Computed values

Formula & Symmetry & System & Functional & Remark & Result & lab value \\
\hline
Sn$_4$TiS$_9$Se & #8 & 2D sheet, layer number N = 1 & HSE06+D3(BJ) & doubtful: differences from other cells or methods may come from unequal k-meshes, smearings or other settings & calculated direct gap E$_g$,dir 1.596 eV & - \\
cotunnite (PbCl2) & Pnma & - & HSEsol & - & calculated direct gap E$_g$,dir 3.936 eV & band gap = 4.86 eV (probably a direct gap, at an unstated temperature, from optical spectra, on microcrystals embedded in NaCl) \\
WCs$_2$O$_2$F$_4$ & #12 & (010) slab, 9.2-Å-thick slab & r²SCAN+rVV10 & - & calculated direct gap E$_g$,dir 2.772 eV & - \\
SnFr$_2$I$_4$ & #139 & (001) slab, 9.6-Å-thick slab & HSE06 & - & calculated direct gap E$_g$,dir 1.438 eV & - \\
CsPb2F5 & I4/mmm & (100) surface, 9.4 Å film & HSE06 & doubtful: the cells may differ in a second way, such as a distortion that only some of them made, so their differences needn't come from the stated change & calculated direct gap E$_g$,dir 5.493 eV & - \\
In$_3$AsSSe$_2$ & #31 & (100) slab, 10.3-Å-thick slab & HISS & - & calculated direct gap E$_g$,dir 2.176 eV & - \\
VPbAsO$_6$ & #149 & - & HISS+SOC & - & calculated direct gap E$_g$,dir 2.031 eV; hole effective mass (harmonic mean over directions) 0.586 m0 & - \\
ordered Cd$_{0.5}$Hg$_{0.5}$S & #160 & (11-20) slab, 4.1-Å-thick slab & SCAN & - & calculated direct gap E$_g$,dir 1.863 eV & - \\
Ga3AlPSb3 & P3m1 & (11-20) surface, 6.3 Å film & PBEsol & - & calculated direct gap E$_g$,dir 0.406 eV & - \\
ordered SnS$_{1.5}$Te$_{0.5}$ & #26 & 2D sheet, layer number N = 1 & r2SCAN & - & calculated direct gap E$_g$,dir 0.281 eV & - \\
BaAgF5 & P-1 & (100) surface, 8.3 Å film & HSE06 & - & calculated direct gap E$_g$,dir 3.276 eV & - \\
Cs2WBr6 & Fm-3m & (110) surface, 11.2 Å film & HSE03 & doubtful & calculated direct gap E$_g$,dir 0.371 eV & - \\